Computed values

Calculations on Al2AsSb (R3m) with DFT-PBEsol yield an orientationally averaged effective hole mass (harmonic average) of 0.169 m_0. Calculations on a neutral Ge vacancy (3-fold site) in Ge4TeSe3 (R3m) (32-atom cell) with DFT-PBEsol yield an average outward displacement of the defect's nearest neighbors of 0.104 angstrom and a maximum displacement of a host atom from its unrelaxed position of 0.156 angstrom. With DFT-PBEsol, we obtain for GeSi2C2Sn (P3m1) a unit-cell edge length a of 3.492 angstrom and a cell length c of 17.61 angstrom. With DFT-PBEsol, we obtain for ordered Sn<sub>0.5</sub>Ge<sub>0.5</sub>PbSe<sub>2</sub> (P4/mmm) a K<sub>0</sub> of 56 GPa. With rev-vdW-DF2, we obtain for Al1 Ga3 Sr1 (I-4m2) (remark: doubtful: it includes the strain energy of another functional's geometry) an E<sub>form</sub> of -0.4 eV atom⁻¹. With DFT-PBE, we obtain for the (100) facet of ordered Mg<sub>0.2</sub>Cd<sub>0.2</sub>Hg<sub>0.6</sub>S (Imm2) (4.1 Å slab) an electron affinity of 4.1 eV. Calculations on Va<sub>Te</sub><sup>0</sup> in Re1 S1 Te1 (I-4m2) (24 atoms per supercell) with DFT-PBE (remark: doubtful) yield a net magnetic moment of the simulation cell (spin only) of 0.111 μB and a maximum site-projected spin moment of 0.064 μB. With MACE-MPA-0 (machine-learned potential), we obtain for N<sub>i</sub><sup>0</sup> in face-centered cubic titanium (27-atom host supercell, chemical potentials taken from the elemental phases) a formation energy of -4.1 eV. With DFT-PBEsol, we obtain for Mn<sub>V</sub> in C15 ZrV<sub>2</sub> (substituted fraction x = 1/16) a unit-cell edge length a of 7.246 angstrom, an average of the 6 shortest interatomic distances from the doping site of 2.442 angstrom and a relative change in volume per atom of -0.609 %. Calculations on Va<sub>O</sub><sup>0</sup> (site 5 of 5) in triclinic CaGe<sub>2</sub>O<sub>5</sub> (32 atoms per supercell) with DFT-PBE yield an average outward displacement of the defect's nearest neighbors of -0.094 angstrom and a maximum displacement of a host atom from its unrelaxed position of 0.323 angstrom. Calculations on Ti<sub>Zr</sub> in C4 Nb3 Zr1 (R-3m) (substituted fraction x = 1/4) with DFT-r2SCAN yield a density of states within about 0.4 eV of the Fermi energy of 0.325 states/eV per atom. Calculations on a (010) film of HfO2 (about 8 Å thick, with Ti for the outermost Hf) with DFT-PBEsol yield a calculated band gap of 2.3 eV. With DFT-r2SCAN, we obtain for NaCuO2 (C2/m) a calculated band gap of 0.9 eV. Calculations on the (11-20) facet of Al1 As1 Ga2 P2 (P3m1) (5.9 Å slab) with HSE06@PBE yield a calculated direct band gap of 1.231 eV. With DFT (LDA), we obtain for tetragonal tungsten silicide a density of states within about 0.4 eV of the Fermi energy of 0.126 states/eV per atom. Calculations on a neutral Si-on-Zr antisite (4-fold site) in HfZr2SiO8 (I-4) (24-atom cell, from the pure elements) with RPBE (remark: doubtful: it includes the strain energy of another functional's geometry) yield a formation energy of 3.1 eV. Calculations on ordered GaSb<sub>0.0625</sub>As<sub>0.9375</sub> (I-43m) with DFT-PBE yield a unit-cell edge length a of 11.59 angstrom. Calculations on MoO3-II (P21/m) with rVV10 yield a calculated width of the largest electronic gap close to E<sub>F</sub> of 1.855 eV and a calculated energy gap between occupied and unoccupied states of 1.855 eV. Experiment gives MoO3 (orthorhombic alpha-MoO3, Pnma) a band gap of 3.2 eV. With DFT-PBEsol, we obtain for the (110) surface of MoB (I41/amd) (5.5 Å film) a density of states within about 0.4 eV of the Fermi energy of 0.550 states/eV per atom. With DFT-PBEsol, we obtain for Va<sub>Nb</sub><sup>0</sup> (site 4 of 4) in B1 C3 Nb6 (C2) (30-atom host supercell, chemical potentials taken from the elemental phases) a formation energy of 3.5 eV. Calculations on a neutral H vacancy in Cu4NH (P-42m) (under +1.2% of biaxial strain in the (001) plane, 24-atom cell) with DFT-PBEsol yield an average outward displacement of the defect's nearest neighbors of -0.130 angstrom and a maximum displacement of a host atom from its unrelaxed position of 0.130 angstrom. Calculations on the (001) facet of cubic rubidium tetrahydroborate (F-43m) (13.9 Å slab) with PBE+D3 yield an E<sub>vac</sub> − E<sub>VBM</sub> of 6.6 eV. Calculations on Hf3 S6 Se5 Sn3 Te1 (P31m) with PBE+D3(BJ) yield an E<sub>form</sub> of -0.9 eV atom⁻¹. With DFT-PBE, we obtain for the (100) facet of Ba1 Bi1 Cl1 O2 (Cmcm) (8.7 Å slab) (remark: doubtful: it includes the strain energy of another functional's geometry) a specific surface energy of 1.0 J m⁻². With PBE+D3(BJ), we obtain for Mo4S3Se5 (P3m1) a calculated width of the largest electronic gap close to E<sub>F</sub> of 0.464 eV and a calculated energy gap between occupied and unoccupied states of 0.464 eV. With DFT-PBEsol, we obtain for Cr2Ru2N (P4/mmm) (remark: doubtful) a density of states within about 0.4 eV of the Fermi energy of 1.120 states/eV per atom. With DFT-PBEsol, we obtain for ordered Sc<sub>0.5</sub>In<sub>0.5</sub>N (C2/m) a minimum distance between any two atoms of 2.229 angstrom. Calculations on the (110) facet of Ge1 Si1 V1 (F222) (6.1 Å slab) with DFT-PBE yield a specific surface energy of 1.4 J m⁻². Calculations on CdPbO2 (P4mm) with r2SCAN+rVV10 yield a volume of 18 Å³ per atom. With DFT-PBEsol, we obtain for NaLi3C2O6 (C2/m) a density ρ of 2.191 g/cm3, a mean nearest-neighbor separation of 1.554 angstrom, a unit-cell edge length a of 9.216 angstrom, a unit-cell edge length b of 4.875 angstrom, a cell length c of 5.577 angstrom and a lattice parameter β (conventional cell) of 97.62 degrees. Calculations on S substituting for As (site 2 of 2) in KNaMg2As2 (Pmm2) (under -1.5% of biaxial strain in the (100) plane, 1 in 8) with DFT-r2SCAN yield a calculated width of the largest electronic gap close to E<sub>F</sub> of 1.354 eV and a calculated energy gap between occupied and unoccupied states of 0.000 eV. Calculations on Se<sub>Te</sub> in ordered HgS<sub>0.5</sub>Te<sub>0.5</sub> (R3m) (substituted fraction x = 1/7) with PET-OMAD-S (machine-learned potential) yield a substitution energy of -0.3 eV.